Calculated properties

CaZrIn₃Sn₃ in P4mm, no. 99; SCAN; volume per atom: 24.2 Å^3/atom
FePt₄Co₃ in P4̄m2, no. 115, +0.75% (001) biaxial strain; EAM (force field); volume per atom: 12.9 Å^3/atom
InVCSn in P3m1, no. 156, at a pressure of 0.5 GPa; PBE; volume per atom: 19.8 Å^3/atom
Hf₃VO₈ in C2/m, no. 12, under uniaxial strain of +2% in the [010] direction; PBEsol; volume per atom: 11.8 Å^3/atom
TiTaC2 in Pmmn; rev-vdW-DF2; volume per atom: 10.6 Å^3/atom
boron arsenide in P6₃/mmc, no. 194, -0.5% (0001) biaxial strain; rev-vdW-DF2; volume per atom: 18.0 Å^3/atom; vs observed: unstrained BAs (F-43m): volume 13.63 Å³/atom (diffraction)
SbGaS₂Te in Imm2, no. 44, at a pressure of 1 GPa; PBEsol; volume per atom: 27.7 Å^3/atom
zirconium titanate in P4̄m2, no. 115, at a pressure of 8 GPa; PBE; volume per atom: 10.4 Å^3/atom